DFT results

Compound, Symmetry, System, measured, Functional, Remark, Result
Br₂Cs₂I₄Sn, "I4/mmm, #139", "tellurium atom occupying a bromine lattice site, sublattice concentration 1/8", -, PBE, -, length of lattice vector a 8.441 Å; unit-cell edge length c 11.51 Å; mean separation between the doped site and its nearest neighbour (NN) 2.875 Å; per-atom volume change ΔV/V0 -0.681 %
tin monoselenide, "I4/mmm, #139", "aluminum atom occupying a tin lattice site, 6.25% Al doping, +0.75% biaxial strain in the (001) plane", -, rev-vdW-DF2, -, length of lattice vector a 4.293 Å; unit-cell edge length c 5.995 Å; average distance from the dopant site to its 6 nearest neighbors 2.860 Å; per-atom volume change ΔV/V0 -0.404 %
GaN, Cmc21, "C substituting for N, under -1.5% of biaxial strain in the (11-20) plane, 12.5% C", -, PBEsol, -, length of lattice vector a 3.244 Å; unit-cell edge length b 5.430 Å; unit-cell edge length c 5.108 Å; average distance from the dopant site to its 4 nearest neighbors 1.943 Å; per-atom volume change ΔV/V0 0.894 %
ordered In₀.₂₅Ga₀.₇₅As, "Cm, #8", "phosphorus atom occupying an arsenic lattice site (site 1 of 8), sublattice concentration 1/24", -, PBEsol, -, length of lattice vector a 7.047 Å; unit-cell edge length b 4.069 Å; unit-cell edge length c 26.80 Å; average distance from the dopant site to its 4 nearest neighbors 2.404 Å; per-atom volume change ΔV/V0 -0.471 %
zirconium carbosulfide MAX phase, -, "chlorine atom occupying a sulfur lattice site, sublattice concentration 1/8", -, r2SCAN, -, length of lattice vector a 3.428 Å; unit-cell edge length c 12.24 Å; average distance from the dopant site to its 6 nearest neighbors 2.755 Å; per-atom volume change ΔV/V0 0.345 %
AgCu₂Sn, "Pmn2₁, #31", -, -, PBEsol, -, length of lattice vector a 4.436 Å; unit-cell edge length b 4.981 Å; unit-cell edge length c 5.549 Å
Ag2GeS3, Cm, -, -, PBEsol, -, length of lattice vector a 6.896 Å; unit-cell edge length b 11.67 Å; unit-cell edge length c 6.428 Å
OsPTi, "P6̄2m, #189", -, "a = 6.285, c = 3.625 Å (ordered Fe2P type)", PBEsol, -, length of lattice vector a 6.219 Å; unit-cell edge length c 3.676 Å
ZrN, P63/mmc, "P substituting for N, 12.5% P", -, PBE, -, length of lattice vector a 3.270 Å; unit-cell edge length c 5.812 Å; average distance from the dopant site to its 6 nearest neighbors 2.479 Å; per-atom volume change ΔV/V0 6.655 %
AuLa, "Cmcm, #63", "yttrium atom occupying a lanthanum lattice site, 8.33% Y doping, -0.5% biaxial strain in the (001) plane", -, PBEsol, -, length of lattice vector a 3.912 Å; unit-cell edge length b 11.31 Å; unit-cell edge length c 4.750 Å; average distance from the dopant site to its 7 nearest neighbors 3.086 Å; per-atom volume change ΔV/V0 -0.880 %
N₅Sc₃Y₂, "C2/m, #12", -, -, PBE, -, length of lattice vector a 10.97 Å; unit-cell edge length b 3.316 Å; unit-cell edge length c 8.131 Å; ρ_calc 4.941 g/cc; ⟨dNN⟩ 2.265 Å; β (conventional cell) 119.6 degrees
GeSi9C4, Cm, "Ga substituting for Si (site 4 of 9), 1 in 18", -, r2SCAN, -, length of lattice vector a 15.24 Å; unit-cell edge length b 3.327 Å; unit-cell edge length c 8.538 Å; mean separation between the doped site and its nearest neighbour (NN) 1.984 Å; per-atom volume change ΔV/V0 -0.043 %
AgSeTl, "Pnma, #62", -, "a = 7.476, b = 4.638, c = 8.69 Å (diffraction, on the paper's own axes)", PBE, -, length of lattice vector a 8.471 Å; unit-cell edge length b 4.695 Å; unit-cell edge length c 7.661 Å
ordered Ta₃Ge₀.₅Si₀.₅, "Pm3̄, #200", -, -, r2SCAN, -, length of lattice vector a 5.127 Å
3C-SiC, F-43m, -, "a = 4.36 Å (3C, 300 K)", PBEsol, -, length of lattice vector a 4.359 Å
InGaAlP3, Cm, -, -, PBE, -, length of lattice vector a 13.25 Å; unit-cell edge length b 3.991 Å; unit-cell edge length c 5.658 Å
MoPt2Si3, Pmc21, "Ga substituting for Si (next to 1 Mo, 5 Pt and 2 Si), 1 in 12", -, PBEsol, -, length of lattice vector a 3.484 Å; unit-cell edge length b 9.185 Å; unit-cell edge length c 5.475 Å; average distance from the dopant site to its 8 nearest neighbors 2.624 Å; per-atom volume change ΔV/V0 0.508 %
D03 Fe₃Ni, -, -, -, PBEsol, -, length of lattice vector a 5.620 Å; ρ_calc 8.463 g/cc; ⟨dNN⟩ 2.434 Å; shortest interatomic distance 2.434 Å
SSb₂SeTe, "P1̄, #2", -, -, PBEsol, -, length of lattice vector a 4.050 Å; unit-cell edge length b 6.995 Å; unit-cell edge length c 10.23 Å
CuKMoN₂, "P4̄m2, #115", -, -, PBE, -, length of lattice vector a 3.662 Å; unit-cell edge length c 6.282 Å; ρ_calc 4.467 g/cc; ⟨dNN⟩ 2.215 Å; mean bond length at the K site for 6-fold coordination 2.965 Å
AlB₂P₃, "P3m1, #156", "zinc atom occupying a boron lattice site (site 1 of 2), sublattice concentration 1/8", -, PBE, -, length of lattice vector a 3.451 Å; unit-cell edge length c 8.772 Å; average distance from the dopant site to its 4 nearest neighbors 2.252 Å; per-atom volume change ΔV/V0 3.655 %
Hg₃Li, "P6₃/mmc, #194", "indium atom occupying a lithium lattice site, +1.2% biaxial strain in the (0001) plane, 1/6 doping", -, PBEsol, -, length of lattice vector a 6.318 Å; unit-cell edge length c 4.839 Å; average distance from the dopant site to its 12 nearest neighbors 3.149 Å; per-atom volume change ΔV/V0 2.727 %
C₆Hf₂NbTa₃, "Pm, #6", "fluorine atom occupying a carbon lattice site (site 2 of 6), sublattice concentration 1/12", -, r2SCAN, -, length of lattice vector a 5.579 Å; unit-cell edge length b 3.216 Å; unit-cell edge length c 7.826 Å; average distance from the dopant site to its 6 nearest neighbors 2.441 Å; per-atom volume change ΔV/V0 1.335 %
C₅Mo₂Ta₃, "C2/m, #12", "niobium atom occupying a tantalum lattice site (site 1 of 2), sublattice concentration 1/9", -, PBEsol, "doubtful: the cells may differ in a second way, such as a distortion that only some of them made, so their differences needn't come from the stated change", length of lattice vector a 10.35 Å; unit-cell edge length b 3.115 Å; unit-cell edge length c 7.665 Å; average distance from the dopant site to its 6 nearest neighbors 2.226 Å; per-atom volume change ΔV/V0 0.010 %